Calculated properties

Formula	Space group	System	experimental value	Theory	Result
potassium orthotungstate	C2/m	-	a = 12.39, b = 6.105, c = 7.56 Å (crystal structure determination, on the paper's own axes), density = 4.208 g/cm³ (monoclinic)	PBEsol	lattice parameter a 12.34 Å; lattice constant b 6.108 Å; c 7.530 Å; theoretical density 4.242 g/cc; mean nearest-neighbor separation 2.040 Å; conventional-cell β 115.9 deg
GeScBiTe4	I-4m2	+1% uniaxial strain along [001]	-	r²SCAN	lattice parameter a 6.073 Å; c 12.18 Å; theoretical density 6.186 g/cc; mean nearest-neighbor separation 2.951 Å; shortest bond length from Sc to its first coordination sphere 2.922 Å; longest Sc bond length in the first coordination shell 3.038 Å
Li2VSe2	P-4m2	P-4m2 order with 33% unlike pairs	-	PBEsol	lattice parameter a 4.083 Å; c 5.881 Å; theoretical density 3.772 g/cc; mean nearest-neighbor separation 2.511 Å
NbW3S8	Imm2	-	-	r2SCAN+D3(BJ)	lattice parameter a 3.210 Å; lattice constant b 24.46 Å; c 5.567 Å; theoretical density 6.843 g/cc; mean nearest-neighbor separation 2.411 Å; shortest bond length from S to its first coordination sphere 2.399 Å
RbAlSiO4	P6_3	-1.5% strain applied along the [11-20] axis	unstrained RbAlSiO4 (Pna21): density = 3.14 g/cm³	PBE	lattice parameter a 5.332 Å; c 8.914 Å; theoretical density 3.124 g/cc; mean nearest-neighbor separation 1.858 Å; shortest bond length from O to its first coordination sphere 1.636 Å; longest O bond length in the first coordination shell 1.761 Å
MoSnO4	Cmmm	-	-	PBE	lattice parameter a 6.757 Å; lattice constant b 6.859 Å; c 3.156 Å; theoretical density 6.326 g/cc; mean nearest-neighbor separation 2.041 Å; shortest bond length from O to its first coordination sphere 2.005 Å
CuInGeS4	I-4	-2.4% biaxial strain in the (001) plane	unstrained CuInGeS4 (tetragonal): density = 4.02 g/cm³ (directly measured)	PBE	lattice parameter a 5.494 Å; c 10.51 Å; theoretical density 3.972 g/cc; mean nearest-neighbor separation 2.305 Å; shortest bond length from In to its first coordination sphere 2.499 Å; longest In bond length in the first coordination shell 2.499 Å
VMn5O8	C2/m	-	-	PBE+U	lattice parameter a 19.89 Å; lattice constant b 6.277 Å; c 5.505 Å; conventional-cell β 99.90 deg
4H-carborundum	-	-	a = 3.08 Å (4H, may contain about 1 at% Al, X-ray diffraction), density = 3.21 g/cm³ (4-layer polytype, ceramic, sintered, mixed 4H/6H, powder with 0.6 wt% O)	PBEsol	lattice parameter a 3.083 Å; c 10.10 Å; theoretical density 3.204 g/cc; mean nearest-neighbor separation 1.888 Å; shortest bond length from Si to its first coordination sphere 1.887 Å; longest Si bond length in the first coordination shell 1.898 Å
NaLi3Fe4O8	P-1	-	-	PBE+U	lattice parameter a 5.200 Å; lattice constant b 5.320 Å; c 6.025 Å
ZrTiN2	P4/mmm	+2.4% biaxial strain in the (001) plane	-	PBE	lattice parameter a 3.226 Å; c 4.386 Å; theoretical density 6.078 g/cc; mean nearest-neighbor separation 2.193 Å; shortest bond length from Ti to its first coordination sphere 2.193 Å; longest Ti bond length in the first coordination shell 2.281 Å
MoSeTe	P-6m2	(0001) plane strained biaxially by +2%	-	rev-vdW-DF2	lattice parameter a 3.486 Å; c 26.78 Å; theoretical density 7.130 g/cc; mean nearest-neighbor separation 2.639 Å; shortest bond length from Te to its first coordination sphere 2.722 Å; longest Te bond length in the first coordination shell 2.731 Å